According to PET-OMAD-S (machine-learned potential), BaRhCu₂ in R3̄m, rhombohedral has a second-order elastic constant C44 of 9.26 GPa and a Voigt-Reuss-Hill Poisson ratio ν_VRH of 0.344. At the PBEsol+DMFT level, the (11-20) surface of MnPtGe in P-6m2 (8.5 Å film) shows a maximum dynamically screened moment of a d shell in the paramagnetic state of 3.746 Bohr magnetons and a largest unscreened (instantaneous) d-shell local moment of 3.866 Bohr magnetons. According to PET-OMAD-S+D3(BJ) (machine-learned potential), Y substituting for Mg (YMg) (12-fold site) in MgB₇ (magnesium heptaboride) in Imma, orthorhombic (sublattice concentration 1/4) has a substitutional energy of -0.3 eV. At the GGA-PBEsol level, Sn substituting for Ta (SnTa) in L12 TaCo₃ (sublattice concentration 1/8) shows a density of electronic states g(E) within roughly 0.4 eV on either side of the Fermi level of 1.177 states/eV per atom. At the HSE level, cesium silver iron chloride double perovskite (remark: not the ground state) shows a largest on-site spin moment of 4.175 Bohr magnetons. Experiment gives it an ordered moment of 3.5 μB (for Fe, 1.5 K, neutron powder diffraction). According to mBEEF, a neutral vacant Li site (VLi) in LiF₂H in P6₃/mmc, hexagonal (32-site supercell, all Δμ = 0 relative to the elemental phases) has a ΔEf of 7.6 eV. At the DFT-LDA level, a neutral Pt-on-Cu antisite defect (PtCu) (site 1 of 2) in PtCu₆Zn in P4/mmm, tetragonal (32 atoms per supercell) shows a density of electronic states g(E) within roughly 0.4 eV on either side of the Fermi level of 0.296 states/eV per atom. At the GGA-PBEsol level, the (110) surface plane of Ir₅Pt in P4/mmm, tetragonal (7.7 Å thick film) (remark: doubtful) shows a density of electronic states g(E) within roughly 0.2 eV on either side of the Fermi level of 1.408 states/eV per atom. According to GGA-PBEsol, tetragonal spinel nickel rhodite has a length of lattice vector a of 5.969 Å and a c-axis length of 8.384 Å. According to WC, the (112̄0) surface plane of Pd₂AsTe in P6̄m2, hexagonal (7.9 Å thick film) has a density of electronic states g(E) within roughly 0.2 eV on either side of the Fermi level of 0.492 states/eV per atom. At the PET-OMat-S (machine-learned potential) level, ScCo6Ge4Si2 in P6/mmm (remark: without LO-TO splitting) shows a highest-frequency Γ mode without LO–TO splitting of 417 cm-1. According to GGA-PBEsol, the (10-10) surface of UCoSn in P-62m (12.0 Å film) has a specific surface energy of 1.6 J m-2. According to rVV10, Bi substituting for Ta (BiTa) (site 1 of 2) in 4Hc-tantalum diselenide in P6₃mc, hexagonal (sublattice concentration 1/12) has a density of electronic states g(E) within roughly 0.4 eV on either side of the Fermi level of 0.645 states/eV per atom. At the HSE level, the (001) surface of Ta2Pd4Au3 in C2/m (16.3 Å film) (remark: doubtful: it includes the strain energy of another functional's geometry) shows a specific surface energy of 1.7 J m-2. According to GAM, TiAlIr₂Co₄ in Pmm2, orthorhombic has a calculated VBM–CBM gap of 0.0 eV. According to HSE, the (010) surface of Li3OsO4 in C2/m (5.8 Å film) (remark: not the ground state; doubtful) has an electron affinity of 3.8 eV.